We ran HSE06@PBE on antifluorite K2Se in Fm-3m and found that its theoretical E_gap is 3.0 eV.
We ran PET-MAD-S 1.6 (machine-learned potential) on BeTe in F-43m and found that its Tr(κL)/3 at room temperature is 73.18 W/m·K and its direction-averaged lattice contribution to the thermal conductivity at room temperature with every element isotopically pure is 120.8 W/m·K.
We ran DFT-PBEsol on Zn3CdS4 in P-43m and found that its G_VRH is 28.41 GPa, its Hill Young's modulus EH is 75.66 GPa, its maximum zone-centre vibrational frequency of the computational cell is 320.4 cm^-1, its alloy formation enthalpy from the F-43m parent compounds ZnS and CdS is 15.13 meV atom⁻¹, its isotropic Poisson ratio (VRH) is 0.331 and its speed of sound (longitudinal, polycrystalline) is 5.043 km/s.
When Mg₃PbS₄ (magnesium lead sulfide) in Pm-3m is calculated with DFT-r2SCAN, the cell volume per atom is 20 Å3/atom.
As measured, unstrained ZnO (P63mc) has a volume of 11.90 Å³/atom (293 K, diffraction). We ran DFT-PBE on B3 ZnO (+0.75% biaxial strain in the (001) plane) and found that its cell volume per atom is 12 Å3/atom.
When unstrained CaMg2Sb2 (P-3m1) is measured, the thermal conductivity is 4.55 W/(m K) (polycrystal, 295 K, laser flash). We ran DFT-PBEsol on CaMg₂Sb₂ (calcium magnesium antimonide) in P-3m1 (-0.5% biaxial strain in the (0001) plane) and found that its lowest optical-branch frequency at the BZ center (negative for an imaginary mode) is 78.05 cm^-1, its Tr(κL)/3 at room temperature is 5.192 W/m·K, its κph(300 K) perpendicular to the c axis is 5.152 W/m·K, its κph ∥ c at room temperature is 5.273 W/m·K and its direction-averaged lattice contribution to the thermal conductivity at room temperature with every element isotopically pure is 5.250 W/m·K.
In the lab, RuAl (Pm-3m) shows a volume of 13.39 Å³/atom (diffraction). We ran DFT-r2SCAN on RuAl intermetallic in P-6m2 and found that its cell volume per atom is 14 Å3/atom.
When B2 CoAl in Pm-3m is calculated with SevenNet-l3i5 (machine-learned potential), the cell volume per atom is 12 Å3/atom.
When tetragonal SnP is calculated with LDA (VWN), the theoretical E_gap is 0.0 eV.
When WMoC (tungsten molybdenum carbide) in R3m is calculated with SevenNet-l3i5 (machine-learned potential), the incompressibility is 240 GPa.
When WMo₂Ru intermetallic in Fm-3m is calculated with DFT-PBE, the ΔHf is 0.2 eV/atom.
As measured, unstrained SrSe (NaCl type, Fm-3m) has a band gap of 3.81 eV (single crystal, 2 K, indirect, X conduction band to Γ valence band). When NaCl-type SrSe (-0.8% uniaxial strain along [110]) is calculated with r²SCAN+D3(BJ), the theoretical E_gap is 2.6 eV.
When hexagonal La2O3 in P-3m1 is calculated with DFT-PBEsol, the G_VRH is 43.85 GPa, the Hill Young's modulus EH is 117.7 GPa, the C11 is 216.2 GPa, the C12 is 130.8 GPa and the C13 is 86.55 GPa.
In experiments on V3Pt (Pm-3n), the band gap is 0 eV (A15, a metal, no gap). When Cr3Si-type V₃Pt is calculated with DFT-PBEsol, the theoretical E_gap is 0.0 eV.
Experimentally, InPS4 (I-4) has a band gap of 3.44 eV. We ran HSE06@PBE on InPS4 in I-4 and found that its theoretical minimum vertical band gap is 3.523 eV.
When Si2CSn in Fmm2 (-1% uniaxial strain along [001]) is calculated with LAK, the total energy per atom referenced to zero strain is 1.040 meV atom⁻¹ and the stress along the uniaxial loading direction (positive for tension) is -1.617 GPa.
In experiments on Si (Fd-3m) at ambient pressure, the shear modulus is 64 GPa (300 K), the Young's modulus is 165 GPa and the Poisson's ratio is 0.27 (single crystal, in (100) plane). In experiments on Si (cubic, Fd-3m) at ambient pressure, the C11 is 165.7 GPa (single crystal), the C12 is 64 GPa (single crystal, 298 K) and the C44 is 79.56 GPa (single crystal). We ran PET-OMAD-S (machine-learned potential) on diamond cubic Si in Fd-3m (at 2 GPa) and found that its G_VRH is 50.85 GPa, its Hill Young's modulus EH is 129.7 GPa, its C11 is 145.6 GPa, its C12 is 71.74 GPa, its C44 is 63.04 GPa and its isotropic Poisson ratio (VRH) is 0.276.
We ran DFT-PBE on Ta₂MoN₃ (tantalum molybdenum nitride) in P-6m2 and found that its ΔHf is -1.0 eV/atom.
Experimentally, LuH2 (Fm-3m) has a volume of 10.62 Å³/atom (diffraction). When fluorite-type LuH₂ in Fm-3m is calculated with WC, the cell volume per atom is 10 Å3/atom.
When NaPF6 in Fm-3m (+4.5% biaxial strain in the (001) plane, other dimensions held) is calculated with HSE06@PBE, the theoretical E_gap is 9.5 eV.
In experiments on unstrained ZnS (F-43m), the volume is 19.09 Å³/atom (diffraction). We ran DFT-PBE on zinc-blende ZnS (-1% biaxial strain in the (001) plane) and found that its cell volume per atom is 20 Å3/atom.
In the lab, NaI (Fm-3m) shows a highest zone-centre phonon of 115 cm⁻¹ (film, far-infrared transmission). When NaCl-type NaI (at 0.5 GPa) is calculated with DFT-PBEsol (remark: without LO-TO splitting), the highest phonon wavenumber at q = 0 (without LO–TO splitting) is 131 cm^-1.
Experimentally, unstrained Ga0.5In0.5P (alloy, F-43m) has a band gap of 1.9 eV (298 K, direct, random alloy (disordered Ga/In)). When CuAu-ordered InGaP₂ (-1% biaxial strain in the (001) plane) is calculated with HSE06@PBE, the theoretical E_gap is 1.8 eV.
We ran r²SCAN+SOC on CsCl-type LuHg and found that its DOS near EF (about ±0.2 eV) is 0.520 states/eV per atom and its ⟨vF⟩ is 6.533 10⁵ m/s.